- Sc2Zn2CP2 (space group P-6m2): PW91 D(EF) 0.197 states/eV per atom
- RbHgBr3 (space group Pm-3m): PET-OMat-S (machine-learned potential) isotropic aggregate VP 2.585 km/s, speed of sound (shear waves, polycrystal) 1.258 km/s, θD from the mean sound velocity 127.4 K
- rock-salt scandium nitride: DFT-PBE atomic volume 11.4 Å3/atom [measured: volume = 11.46 Å³/atom (diffraction)]
- Nb2W2Mo (space group Cm), +3% biaxial strain in the (001) plane: DFT-r2SCAN cell length a 13.59 Å, lattice parameter b 4.691 Å, cell length c 2.710 Å, volumetric mass density 12.61 g/cc, ⟨dNN⟩ 2.710 Å, distance from tungsten to the closest atom in its first coordination shell 2.710 Å
- In3P2Sb (space group P3m1): DFT-r2SCAN calculated VBM–CBM gap 0.00 eV
- SnGeS4 (space group I-4), +0.8% uniaxial strain along [100]: DFT-PBEsol cell length c 9.337 Å, volumetric mass density 3.460 g/cc, ⟨dNN⟩ 2.255 Å, distance from sulfur to the closest atom in its first coordination shell 2.223 Å, largest S–ligand distance in the first coordination shell 2.419 Å, average Poisson strain -0.147 %
- cubic potassium zinc fluoride, uniaxial strain ε = -1.5% along [001]: rSCAN electron effective mass 0.46 m0
- Ga7N3As3Bi (space group R3m): MACE-MPA-0 (machine-learned potential) lowest Γ-point phonon frequency excluding acoustic modes (imaginary reported as negative) 17.87 cm⁻¹
- ordered Ta0.5Nb0.5C (space group Cm), uniaxial strain ε = +1% along [001]: DFT-r2SCAN calculated VBM–CBM gap 0.00 eV
- half-Heusler ErNiSb: DFT-PBEsol cell length a 6.257 Å, volumetric mass density 9.428 g/cc, ⟨dNN⟩ 2.709 Å, distance from antimony to the closest atom in its first coordination shell 2.709 Å, largest Sb–ligand distance in the first coordination shell 2.709 Å [measured: a = 6.271 Å (diffraction)]
- Ni2P (dinickel phosphide) (space group Fm-3m): DFT-PBEsol density of states N(E) averaged over approximately EF ± 0.2 eV 0.790 states/eV per atom, mean carrier speed at the Fermi energy 4.648 10⁵ m/s, direction-averaged Drude plasma frequency 6.763 eV, orientation-averaged ρλ product 5.745 10⁻¹⁶ Ω m²
- CsCl-type GdCd (space group Pm-3m), in the CaCd lattice: DFT-PBEsol magnetic moment 3.78 μB per atom
- Nb3MoS8 (space group Pmm2), uniaxial strain ε = +2% along [001]: GFN1-xTB (tight binding) (remark: doubtful: it relaxed to a cell whose proportions differ from the given one's by over 8%) atomic volume 17.3 Å3/atom
- Bi (space group P63/mmc): DFT-PBE density of states N(E) averaged over approximately EF ± 0.2 eV 0.647 states/eV per atom, mean carrier speed at the Fermi energy 11.53 10⁵ m/s
- Ga4Al2P3N3 (space group Pm): PET-OMat-S (machine-learned potential) θD from the mean sound velocity 497.3 K
- MgCu2Se2 (space group P-4m2): PBE+D3(BJ) E_f -0.35 eV atom⁻¹